crystal & space group & case & functional & volume [Å³/atom] & experiment \\
\hline
AlN & P42/mnm & - & r2SCAN meta-GGA & 10.8 & AlN (P63mc): volume 10.43 Å³/atom (diffraction) \\
SrCaLi & P4/nmm & - & r²SCAN+D3(BJ) & 40.5 & - \\
TaPd$_5$ & C2/m & - & DFT (PBEsol) & 14.8 & - \\
AlInGa4P2Sb4 & Cm & - & HSE06 hybrid DFT & 27.0 & - \\
wolframite indium tantalate & P2/c & +1% strain applied along the [010] axis & PET-MAD-S 1.6 (machine-learned potential) & 12.1 & unstrained InTaO4 (P2/c): volume 11.98 Å³/atom (diffraction) \\
B$_4$P$_2$AsSb & Pmm2 & pressurized to 5 GPa & DFT (PBEsol) & 13.1 & - \\
Zr4FeNi & I422 & - & r2SCAN meta-GGA & 18.6 & - \\
Ga2SeTe2 & Cm & - & PET-OMat-S (machine-learned potential) & 31.2 & - \\
Al$_2$BP$_3$ & P3m1 & - & PET-OMat-S (machine-learned potential) & 17.8 & - \\
Zr2TiAu & P42/mmc & - & EAM (force field) & 21.4 & - \\
NaRb2TlF6 & R-3 & - & r2SCAN meta-GGA & 17.0 & - \\
HfZrTi2Si4 & Pm & - & PET-OMat-S (machine-learned potential) & 16.2 & - \\
La$_2$PdZnAs$_2$O$_2$ & P-4m2 & +0.8% strain applied along the [100] axis & HSEsol+SOC & 18.2 & - \\
CuAlSn2O6 & R3 & - & DFT-LDA & 10.6 & - \\
Sr$_4$PbTe$_5$ & I4/m & - & SOGGA11 & 37.5 & - \\
NiIn$_4$Cu$_2$ & I4/mmm & - & HSE06 hybrid DFT & 18.1 & - \\